DFT results

| crystal | space group | system | functional | remark | result | observed |
|---|---|---|---|---|---|---|
| orthorhombic TiNbB2 | Pmn2_1 | - | PBE | - | volume 11.1 Å³ per atom | - |
| monoclinic LiCuO2 | C2/m | (100) face, film 5.0 angstroms in thickness | PBEsol | - | surface energy 0.24 J/m² | - |
| orthorhombic Na2MnCl4 | Pbam | (010) face, film 17.6 angstroms in thickness | revPBE | - | ionization energy 5.11 eV | - |
| CuAu-ordered Al0.5Ga0.5As | - | - | PBE | - | elastic Debye temperature 350.5 K | - |
| hexagonal Tl3ClBr2 | P-6m2 | at a (0001) biaxial strain of -2.4%, indices referred to the ordered structure's axes | PBEsol | - | calculated widest gap near the Fermi level 2.123 eV; calculated gap between filled and empty levels 2.123 eV | - |
| rhombohedral YScAl2O6 | R32 | - | PBE | doubtful: the cell and its end members may not have kept one structure | energy of mixing from YAlO3 and ScAlO3 in the R-3c structure 12.69 meV/atom | - |
| GeSi2N4 | P21/m | (010) surface, 7.4 Å film | PET-MAD-S 1.6 (machine-learned potential) | - | surface energy 2.74 J/m² | - |
| KSnAs | P63mc | (10-10) surface, 7.1 Å film | HSE06 | - | calculated band gap 0.78 eV | bulk KSnAs (P63mc): band gap = 0.65 eV (powder, diffuse reflectance) |